Computed values

Formula & Symmetry & System & Functional & Remark & Result & observed \\
\hline
rhombohedral MnTi$_2$GeO$_6$ & #146 & - & r2SCAN+U & - & theoretical band gap E$_g$ 1.66 eV & - \\
rhombohedral calcium gallium carbide (CaGaC$_3$) & #166 & - & r2SCAN meta-GGA & - & average volume per atom 13.9 Å³/atom & - \\
trigonal Ga$_2$AsTe & #164 & - & r2SCAN+rVV10 & - & formation energy -0.39 eV atom⁻¹ & - \\
hexagonal copper cobalt aluminum oxide (Cu$_3$Co$_2$AlO$_6$) & #193 & - & r2SCAN+U with the gap of HSE06, with independent particles & - & film k at 248 nm 1.75; index of refraction of the film at 248 nm 2.71 & - \\
rhombohedral tantalum nitride (Ta$_3$N) & #167 & (20$\bar{2}$5) surface & r2SCAN meta-GGA & - & surface energy σ 2.80 J m⁻² & - \\
hexagonal Li$_2$O$_2$ & - & - & BSE on r2SCAN & - & linear dichroism at the O 1s absorption edge 16.97 Mb; BSE core-exciton binding energy of the first O K-edge peak 5.1 eV & - \\
hexagonal Mo$_2$CrB$_6$P$_{12}$ & #189 & - & HSE06 hybrid DFT & - & theoretical band gap E$_g$ 0.80 eV & - \\
tetragonal manganese cobalt germanide (Mn$_3$Co$_4$Ge) & #139 & (114) surface & r2SCAN meta-GGA & - & work function Φ 4.43 eV & - \\
monoclinic manganese oxide (Mn$_3$O$_5$) & #15 & - & r2SCAN+U & the magnetic order is undecided & maximum local moment m$_{max}$ 3.34 μ_B; saturation magnetisation μ_0M_s 1.57 T; absolute spin polarisation at the Fermi level 100 % & - \\
tetragonal aluminum telluride (Al$_2$Te$_5$) & #87 & - & HSE06 hybrid DFT & - & theoretical lowest direct bandgap 2.01 eV & - \\
trigonal Y$_2$H$_3$Te & #164 & - & r2SCAN meta-GGA & - & average volume per atom 15.4 Å³/atom & - \\
rhombohedral copper iron tantalum oxide (Cu$_3$FeTa$_3$O$_{12}$) & #148 & - & r2SCAN+U & - & theoretical band gap E$_g$ 1.46 eV & - \\
baddeleyite TiO$_2$ & - & - & HSE06 hybrid DFT & - & theoretical lowest direct bandgap 4.02 eV; mass density 4.61 g/cm3; decomposition energy ΔE$_d$ (compound minus competing phases) 72 meV/atom & density 4.72 g/cm³ (akaogiite); TiO2 (anatase, I41/amd): smallest direct gap 3.98 eV (experiment quoted from earlier work) \\
orthorhombic lutetium telluride (LuTe$_3$) & #63 & - & r2SCAN+rVV10, from the Fermi surface & - & ⟨ħω_p⟩ 6.11 eV & - \\
monoclinic strontium aluminum phosphide (Sr$_3$Al$_2$P$_4$) & #15 & - & r2SCAN+rVV10 & - & incompressibility 58 GPa & - \\
orthorhombic BeSiN$_2$ & - & temperature: 300, bands: hse06, carriers: holes, doping: 19 & perturbation theory (r2SCAN) & - & optical dielectric constant (AMSET input) 4.3 & - \\